| formula | symmetry | case | theory | V/N [Å³/atom] | experiment |
|---|---|---|---|---|---|
| monoclinic Al2CaBa2As4 | No. 12 | - | PBEsol | 26.1 | - |
| rhombohedral ordered Mg0.5Cd0.5O | No. 160 | - | PBEsol | 14.0 | - |
| orthorhombic InZn2YMg | No. 22 | - | rev-vdW-DF2 | 20.8 | - |
| CrAu5 | Cmmm | -1.5% biaxial strain in the (001) plane | MACE-MPA-0 (machine-learned potential) | 17.6 | - |
| Au2Nb3 | I4/mmm | at 3 GPa | PET-OMat-S (machine-learned potential) | 17.9 | Au2Nb3 (I4/mmm) at ambient pressure: volume 17.34 Å³/atom (diffraction) |
| monoclinic Ga2BN2Sb | No. 8 | - | r²SCAN | 15.2 | - |
| orthorhombic Au2PtPd3Hf2 | No. 21 | - | PBEsol | 16.2 | - |
| monoclinic ordered Sn0.5Ge0.5 | No. 12 | at 2 GPa | AM05 | 27.8 | - |
| orthorhombic VMo3Si4 | No. 47 | - | r²SCAN | 13.8 | - |
| monoclinic ZnGePAs | No. 9 | - | PET-OMAD-S+D3(BJ) (machine-learned potential) | 20.3 | - |
| monoclinic Nb3Ta3As3Sb2P | No. 5 | - | r²SCAN | 18.5 | - |
| InSbO2 | R-3m | - | optB86b-vdW | 16.2 | - |